Within DFT-PBE, Hf3SnO8 [P2/m] (at 3 GPa) is found to have a directionally averaged hole effective mass (harmonic mean) of 1.826 m0.

Within DFT-PBEsol, NiAs-type MgTe is found to have an average volume per atom of 26 Å³/atom. Experimentally, MgTe (P63mc) has a volume of 32.42 Å³/atom (diffraction).

ordered W0.5Mo0.5O3 [#38] (shear strain of +3.6% between the [100] and [010] directions) was studied in DFT-PBEsol (remark: doubtful), where its computed band gap equals 1.2 eV.

ZrCo6Ge6 [P6/mmm] (+2% biaxial strain in the (0001) plane) was studied in r2SCAN+rVV10, where its electronic density of states near the Fermi level (within about 0.4 eV) equals 0.589 states/eV per atom, its E(ε) − E(0) equals 10.44 meV/atom and its average of the two in-plane principal stresses (tension taken as positive) equals 6.326 GPa.

Sr2ZrGeO6 [#38] was studied in DFT (LDA), where its directionally averaged hole effective mass (harmonic mean) equals 1.443 m0.

Within HSE06@PBE, LiH2N [I-4] (at 2 GPa) is found to have a computed Eg (direct) of 5.288 eV.

Within PET-OMat-S (machine-learned potential), MoSiC2 [#156] (under biaxial strain of +1.6% in the (0001) plane) (remark: without LO-TO splitting) is found to have a highest phonon wavenumber at q = 0 (without LO–TO splitting) of 743 cm^-1.

TiPtPd2Si4 [Pm] was studied in PET-OMAD-S (machine-learned potential), where its average volume per atom equals 15 Å³/atom.